Calculated properties

* InGa2AlO6 (space group #146): MACE-MPA-0+D3(BJ) (machine-learned potential) heat of formation -2.27 eV per atom
* In7GaTeSe7 (space group P3m1): PET-MAD-S 1.6 (machine-learned potential) (remark: doubtful: it includes the strain energy of another functional's geometry) heat of formation -0.64 eV per atom
* InGa2PSb2 (space group #119): LDA heat of formation -0.13 eV per atom
* FeSeO4 (ferrous selenate) (space group #63): PBEsol (remark: not the ground state) heat of formation -0.91 eV per atom
* Tb2Fe3Ge2Si3 (space group #72): PBE heat of formation -0.58 eV per atom
* In5Al2NAs6 (space group #44): PBE heat of formation -0.19 eV per atom
* ZrTi6Co3Pt18 (space group #164): PBE heat of formation -0.78 eV per atom
* Li2RhGaO4 (space group #164): MACE-MPA-0 (machine-learned potential) heat of formation -1.55 eV per atom
* Be5Hf (space group #191): PBE heat of formation -0.23 eV per atom
* SiPN3 (space group #38): PET-OMat-S (machine-learned potential) heat of formation -0.68 eV per atom
* MoVS2Se2 (space group #187): PBE+D3(BJ) heat of formation -0.83 eV per atom
* CdGe2Br6 (space group #164): rev-vdW-DF2 heat of formation -0.91 eV per atom
* TiMoSe2S2 (space group P-6m2): r²SCAN (remark: doubtful: it includes the strain energy of another functional's geometry) heat of formation -1.00 eV per atom
* Lu2InGaO6 (space group P-3m1): PBEsol (remark: doubtful: it includes the strain energy of another functional's geometry) heat of formation -2.54 eV per atom
* MnCo3 (space group #123): PET-OMat-S (machine-learned potential) heat of formation 0.03 eV per atom
* Eu2Ir3Pb5 (space group #36): PBE+U heat of formation -0.15 eV per atom
* Mn3NiCu2Al6 (space group #10): PBEsol (remark: doubtful: it includes the strain energy of another functional's geometry) heat of formation -0.31 eV per atom
* PbHgZn3S5 (space group R3m): LDA (remark: doubtful: it includes the strain energy of another functional's geometry) heat of formation -0.59 eV per atom
* GeSi3C3Sn (space group #6): MS2 (remark: doubtful: it includes the strain energy of another functional's geometry) heat of formation 0.50 eV per atom
* ScMoN3 (space group P4mm): PBE heat of formation -0.72 eV per atom
* CuVP2O8 (space group P21/m): PBE+U heat of formation -2.33 eV per atom
* Cs3CoBr5 (space group I4/mcm): LDA heat of formation -1.64 eV per atom
* hexagonal trisodium bismuthide (space group #194): PBEsol heat of formation -0.30 eV per atom; vs lab value: formation enthalpy -180 kJ/mol (powder, experimental enthalpy quoted from thermochemical tables)
* Pd2Ni2GeSi (space group #187): PBE heat of formation -0.40 eV per atom